Computed values

formula; space group; case; functional; remark; result; lab value
Hg3Bi2S2Cl8; C2/m; -; PET-MAD-S 1.6+D3(BJ) (machine-learned potential); -; volume per atom 26.7 Å3/atom; volume 26.40 Å³/atom (293 K, diffraction)
CuBeSe2; I-42d; +0.5% uniaxial strain along [110]; r2SCAN; -; volume per atom 18.7 Å3/atom; -
Hg3ZnS2Te2; P3m1; -; MS2; doubtful: it includes the strain energy of another functional's geometry; enthalpy of formation -0.23 eV/atom; -
SrLa2Se2F4; I4/mmm; on the lattice of SrLa2S2F4; HSE06; -; calculated Eg^dir 2.057 eV; -